vdW-DF-cx run on Mn₂Co₄In₃Ga₃ [I4/mmm] finished: net magnetic moment = 0.42 μB per atom
PET-OMAD-S (machine-learned potential) run on GaAl₄As₃Bi₂ [R3m] finished: elastic constant C44 = 23.94 GPa, Poisson's ratio (Hill average) = 0.286, longitudinal speed of sound in a polycrystal = 4.096 km/s, transverse speed of sound in a polycrystal = 2.243 km/s, elastic Debye temperature = 250.9 K
DFT-PBEsol run on B11 TiAu [P4/nmm], +0.8% uniaxial strain along [001] (remark: without LO-TO splitting) finished: highest zone-center phonon frequency = 288 cm⁻¹
BEEF-vdW run on Hf₂Zr₂Co₄ZnCd [C2] finished: density of states within about 0.4 eV of the Fermi level = 0.906 states/eV per atom, energy of mixing from HfZrCo2Zn and HfZrCo2Cd in the Imm2 structure = 1.307 meV/atom
WC run on V₂MoMn [F4̄3m] finished: density of states within about 0.2 eV of the Fermi level = 0.564 states/eV per atom, mean Fermi velocity = 4.812 10⁵ m/s
HISS run on SrCu₂Ga [C2/m] finished: theoretical band gap = 0.00 eV
DFT-r2SCAN run on Ba₂MgSeO₆ [Fm3̄m] finished: density = 6.234 g/cm³, mean distance to the nearest neighbour = 2.062 Å, lattice constant a = 7.963 Å, mean distance from the Se site to its 6 nearest neighbours = 1.834 Å
DFT-r2SCAN run on rock-salt KF, +1.6% biaxial strain in the (111) plane, other dimensions held finished: energy relative to the unstrained cell = 1.470 meV/atom, mean in-plane stress, positive in tension = 1.192 GPa
r2SCAN+D3(BJ) run on RbAlTe₂ [C2/c], on the lattice of CsAlTe2 finished: lowest optical phonon at the zone centre (negative if imaginary) = 16.98 cm⁻¹, mean electronic relative permittivity = 4.319, long-wavelength refractive index (mean over directions) = 2.078
OFR2 run on BaHfSb₂ [R3̄m] finished: volume = 31.2 Å³ per atom
AM05 run on Rb2Pd3Se4 [Fmmm] finished: mean electron effective mass = 0.72 electron masses
SevenNet-l3i5 (machine-learned potential) run on InAl₅As₃Bi₃ [P3m1] finished: formation energy = -0.12 eV per atom
DFT-HSE06 run on Ca3PBr3 [Pm-3m], -1.5% uniaxial strain along [001], other dimensions held finished: theoretical band gap = 2.46 eV
TASK run on Cs₂TeF₄Br₂ [I4/mmm] (remark: doubtful) finished: mean electron effective mass = 1.09 electron masses
DFT-PBEsol run on Cd₃Zn₂Sn [P4/mmm] finished: volume = 19.8 Å³ per atom
DFT-PBEsol run on Li₂CdSiSe₄ [I4̄2m] (remark: without LO-TO splitting) finished: highest zone-center phonon frequency = 437 cm⁻¹
mBJ run on Cs₂Al₂As₂S [C2/m] (remark: doubtful) finished: mean electron effective mass = 0.36 electron masses
rev-vdW-DF2 run on AuCNS [R3m] finished: theoretical band gap = 0.92 eV
rMS-RPBEl run on ordered Cs₀.₅Rb₁.₅S [P4̄m2] finished: theoretical band gap = 2.48 eV
DFT-r2SCAN run on In3GaAs3Bi [R3m] finished: theoretical band gap = 0.00 eV
DFT-PBEsol run on CsH2P [Cm] finished: lowest optical phonon at the zone centre (negative if imaginary) = 72.42 cm⁻¹, mean electronic relative permittivity = 4.226, long-wavelength refractive index (mean over directions) = 2.056
r2SCAN+D3(BJ) run on ZrPtSSe₃ [Pm] finished: volume = 22.4 Å³ per atom
optB88-vdW run on PtAuAgIn [P4₂/mmc] finished: formation energy = -0.16 eV per atom
PET-OMAD-S (machine-learned potential) run on CdZn6Se7 [R3m] (remark: without LO-TO splitting) finished: highest zone-center phonon frequency = 240 cm⁻¹
DFT-HSE06 run on Al₆N₂P₂SbAs [P1] (remark: doubtful: it includes the strain energy of another functional's geometry) finished: formation energy = -0.65 eV per atom
DFT-HSE06 run on PdIn₂F₆ [Fm3̄m] finished: theoretical band gap = 1.71 eV
DFT-r2SCAN run on RbAgZrF₆ [P312] finished: volume = 20.1 Å³ per atom
PET-OMat-S (machine-learned potential) run on Pd₂In₃ [P3̄m1] finished: formation energy = -0.47 eV per atom [measured: formation enthalpy -276.1 kJ/mol (powder, 320 K, tin solution calorimetry)]
PET-OMAD-S (machine-learned potential) run on AgCd2InSe4 [I-42m] finished: lowest optical phonon at the zone centre (negative if imaginary) = 37.45 cm⁻¹, mean lattice thermal conductivity at 300 K = 3.127 W/(m K), lattice thermal conductivity across the c axis at 300 K = 3.113 W/(m K), lattice thermal conductivity along the c axis at 300 K = 3.154 W/(m K), mean lattice thermal conductivity at 300 K with a single isotope of each element = 3.151 W/(m K)
DFT-r2SCAN run on In₄SiGe₃O₁₄ [R3̄m] finished: mean electron effective mass = 0.24 electron masses
DFT-HSE06 run on Ni₂Al [Cmc2₁], at 5 GPa finished: volume = 11.3 Å³ per atom
r2SCAN+SOC run on TiTaCN [R3̄m] finished: theoretical band gap = 0.00 eV